Computed values

HSE06@PBE predicts that YInN2 (11-20) (R-3m, rhombohedral) (6.9 Å film) has a valence band maximum below the vacuum level of 4.55 eV. r²SCAN+D3(BJ) predicts that LiGaSe2 (11-20) (R3m, rhombohedral) (4.1 Å film) has a valence band maximum below the vacuum level of 6.56 eV. WC gives the (11-20) surface of TlInS2-II (R-3m) (3.8 Å film) a valence band maximum below the vacuum level of 5.72 eV. DFT (PBE) gives a two-dimensional (2D) nanosheet of Mo2WS3Te3 (remark: doubtful) a valence band maximum below the vacuum level of 5.78 eV. PBE+D3(BJ) predicts that Si2CGe (11-20) (P3m1, trigonal) (6.9 Å film) has a valence band maximum below the vacuum level of 4.50 eV. DFT (PBE) gives LuTaO4 (010) (Pc, monoclinic) (5.1 Å film) a valence band maximum below the vacuum level of 7.47 eV. PBE+D3 predicts that Al4P3As (11-20) (R3m, rhombohedral) (5.9 Å film) has a valence band maximum below the vacuum level of 5.62 eV. HSE06@PBE gives a two-dimensional (2D) nanosheet of orthorhombic GeSe (3 layers) a valence band maximum below the vacuum level of 4.81 eV. Measurements on GeSe (orthorhombic (GeS-type, Pnma)) find an ionisation energy of 5.47 eV (photoemission). DFT (PBEsol) predicts that the (001) surface of rutile-type ZrO2 (P42/mnm) (4.8 Å film) has a valence band maximum below the vacuum level of 4.70 eV. DFT (PBE) predicts that GaAlN2 (11-20) (P3m1, trigonal) (6.3 Å film) has a valence band maximum below the vacuum level of 5.82 eV. DFT (r2SCAN) gives rock-salt AgCl (110) (3.9 Å film) a valence band maximum below the vacuum level of 6.39 eV. In experiments on AgCl (Fm-3m), the ionisation energy is 6 eV (photoemission threshold). DFT (PBE) gives TiGeO4 (010) (Cmmm, orthorhombic) (12.9 Å film) a valence band maximum below the vacuum level of 7.93 eV.